First-principles data

Formula & Symmetry & System & Functional & Remark & Result & experimental value \\
\hline
Zr2Al3 & Fdd2 & - & r2SCAN meta-GGA & - & r2SCAN λ⟨ω²⟩ with spin-orbit correction where applied 186 meV²; r2SCAN logarithmically averaged phonon energy ħω_log, with the spin-orbit coupling correction if any 19.5 meV & - \\
orthorhombic Ba₅Sb₂O₂ & Ima2, #46 & (010) slab & r²SCAN+rVV10 & - & E_surf 0.6 J/m2 & - \\
Cu2SiTe3 & Cc & - & r2SCAN meta-GGA & - & lattice thermal conductivity κ_a at 300 K from r2SCAN BTE calculations 6.32 W/m-K; r2SCAN lattice thermal conductivity κ_L in the b direction at 300 K from the phonon Boltzmann equation 6.21 W/m-K; lattice thermal conductivity κ_L in the c direction at 300 K from the phonon BTE with the r2SCAN functional 6.29 W/m-K; phonon mean free path at 50% cumulative lattice thermal conductivity at 300 K (BTE, r2SCAN) 125.5 nm; isotope-pure κ_ph at T = 300 K, averaged over directions (BTE, r2SCAN) 6.35 W/m-K; relative weight of four-phonon processes in the scattering of heat-conducting phonons at 300 K (r2SCAN Boltzmann transport) 12.3 % & - \\
Al2Ge4O10(O2) & P-1 & - & r2SCAN meta-GGA & - & r2SCAN electronic dielectric constant 2.81 & - \\
hexagonal RhBa & P6₃/mmc, #194 & - & rev-vdW-DF2 & - & calculated energy band gap 0.0 eV & - \\
rhombohedral Bi & R-3m & - & r²SCAN+rVV10, at 300 K with vibrations & - & phonon-corrected volume V at 300 K from the r2SCAN meta-GGA 35.91 Å3/atom & volume = 35.07 Å³/atom (78 K, diffraction) \\
cubic Re₂Sc & Fd-3m, #227 & - & the bands' velocities (r²SCAN, with PBEsol's spin-orbit correction) & - & plasma frequency ω_p (r²SCAN, with any spin-orbit correction) 5.20 eV & - \\
triclinic SnIn₅As₃Te & P1, #1 & (110) slab & r²SCAN+rVV10 & - & E_surf 0.7 J/m2 & - \\
tetragonal Cu₃BiSe₄ & I-42m, #121 & - & HSE06 hybrid DFT & - & ρ 6.30 g/cm^3; ΔE vs. competing phases 41 meV per atom & - \\
sulvanite-type copper tantalum telluride & - & - & strained cells' stresses (r²SCAN+rVV10) & - & AMSET input longitudinal modulus 71 GPa & - \\
rhombohedral GaMg₆Li₁₂ & R-3, #148 & - & r²SCAN+rVV10 & - & cell volume per atom 20 Å3/atom & - \\
monoclinic TaZrO₄ & C2/m, #12 & - & a calculation of effective masses (r²SCAN on HSE06's structure, without spin-orbit coupling) & or more & smallest energy separation to the next band among states near the valence band maximum 3.00 eV; maximum eigenvalue of the hole effective-mass tensor 50 m₀; splitting between the top two valence bands at the VBM 3.00 eV & - \\
FeCo6 & C2/m & - & PBEsol, harmonic & - & lowest zone-centre optic phonon wavenumber calculated with PBEsol (negative when imaginary) 125 cm^-1; GGA-PBEsol frequency of the top Gamma-point phonon excluding the LO shift 292 cm^-1; lowest cell-doubling zone-boundary phonon frequency from PBEsol (imaginary frequencies given as negative) -40 cm^-1; GGA-PBEsol frequency of the leading phonon instability (negative, 0 if absent) -45 cm^-1; maximum phonon frequency (PBEsol) 305 cm^-1 & - \\
tetragonal CoSr₂Si₂O₇ & P-42₁m, #113 & - & r²SCAN+U & - & bulk modulus K 96 GPa & - \\
orthorhombic gadolinium indate & - & - & r2SCAN meta-GGA & - & bulk modulus K 165 GPa & - \\
Cu3Zn(P2O7)2 & P1 & - & r²SCAN+U & - & bulk modulus K 89 GPa & - \\
rhombohedral GaCdSbTe & R3m, #160 & - & QSGW & - & calculated energy band gap 0.8 eV & - \\
tetragonal Cd₄MgS₅ & I-4, #82 & - & r2SCAN meta-GGA & - & r2SCAN electronic dielectric constant 5.04 & - \\
V12CuGe3 & Pmmm & - & r2SCAN meta-GGA & - & ρ 6.97 g/cm^3; ΔE vs. competing phases 22 meV per atom; cohesive energy 4.75 eV atom⁻¹; DOS at the Fermi level 1.07 per eV per atom & - \\
monoclinic V₄BaO₉ & P2/c, #13 & - & Boltzmann equation in r²SCAN+U & without scattering by spins & κ_lat anisotropy ratio (max/min) at 300 K from BTE calculations using r2SCAN with a Hubbard U correction 2.40; minimum over directions of the lattice thermal conductivity κ_l at 300 K from Boltzmann transport using r2SCAN with a Hubbard U correction 1.86 W/m-K; Tr(κ_ph)/3 at 300 K from the phonon Boltzmann equation at the r2SCAN+U level 3.58 W/m-K & - \\
rhombohedral CuLuO₂ & R-3m, #166 & temperature: 300, mass of: Lu, mass: 69.7 & Boltzmann equation in r²SCAN+U, with Lu's mass set to 69.7 & - & fraction of κ_L due to wave-like tunneling at 300 K from the r2SCAN+U Boltzmann transport equation with one element's atomic mass altered 1.00 %; four-phonon scattering fraction for heat-carrying phonons at 300 K (BTE, r2SCAN+U, one element's mass changed) 13.0 %; phonon mean free path at 50% cumulative lattice thermal conductivity at 300 K (BTE, r2SCAN+U, one element's mass changed) 122.0 nm; a-axis phonon thermal conductivity κ_ph at T = 300 K (Boltzmann transport, r2SCAN with Hubbard U, one element's mass artificially changed) 20.45 W/m-K; κ_lat,b(300 K) from r²SCAN+U BTE calculations with the mass of one atomic species changed 20.45 W/m-K; κ_ph ∥ c (300 K, phonon BTE, r2SCAN+U, mass of one atomic species changed) 26.19 W/m-K & - \\
monoclinic GeSiTe₃ & P2₁/c, #14 & - & HSE06 hybrid DFT & - & calculated energy band gap 0.9 eV & - \\
tetragonal TaHfN & P4/nmm, #129 & wavelength: 555, thickness: 200 & DFT (PBEsol) & - & minimum principal-axis plasma energy ħω_p,min 4.44 eV; second-largest principal plasma energy ħω_p as a fraction of the largest 1; reflectance R at λ = 555 nm 57 %; −Re(ε)/Im(ε) at a wavelength of 555 nm 0.41; CIE L* 79.9; CIELAB a* 0.00 & - \\
orthorhombic NiCoMg & Amm2, #38 & - & r2SCAN meta-GGA & - & ρ 6.03 g/cm^3; ΔE vs. competing phases 27 meV per atom; cohesive energy 3.77 eV atom⁻¹; DOS at the Fermi level 0.62 per eV per atom & - \\